| Formula | Symmetry | Case | Method | Remark | Result | experiment |
|---|---|---|---|---|---|---|
| orthorhombic WZrO4 | Imm2 | - | DFT-r2SCAN | - | calculated energy band gap 0.0 eV | - |
| In2AlGaSe4 | P1 | +1.6% biaxial strain in the (001) plane, other dimensions held | PET-MAD-S 1.6 (machine-learned potential) | - | strain energy Es 2.424 meV/atom; mean biaxial stress (tension positive) 0.852 GPa | - |
| orthorhombic Hf6ZnAg5 | Cmm2 | - | DFT-PBEsol | - | Debye temperature derived from elastic moduli 257.8 K | - |
| triclinic GaSbSSe3 | P1 | - | r2SCAN+D3(BJ)-ATM | doubtful: it includes the strain energy of another functional's geometry | formation energy per atom -0.3 eV per atom | - |
| monoclinic SnTi2Se6 | C2/m | - | rVV10 | - | V/N 25 Å³ per atom | - |
| A15 V3Pd | Pm-3n | - | DFT-r2SCAN | - | V/N 14 Å³ per atom | volume 13.96 Å³/atom (diffraction) |
| tetragonal AgCu5 | P4/mmm | at a pressure of 5 GPa | HISS | - | min. optical phonon freq. at Γ (imag. as negative) 79.83 cm⁻¹ | - |
| tetragonal TaMo4 | I4/mmm | - | HSE12s | - | calculated energy band gap 0.0 eV | - |
| orthorhombic YRhPtPd | Pmmm | - | HSEsol+SOC | - | V/N 16 Å³ per atom | - |
| monoclinic In4TeSe2S | Cm | - | HSE06+D3(BJ) | without LO-TO splitting | highest-frequency Γ mode without LO–TO splitting 283 cm⁻¹ | - |
| tetragonal TiNb2Fe2Pd | I4mm | - | DFT (LDA) | - | N(E) within ~0.4 eV of EF 0.966 states/eV per atom | - |
| SrGe2Bi | P4/mmm | - | DFT-r2SCAN | - | V/N 26 Å³ per atom | - |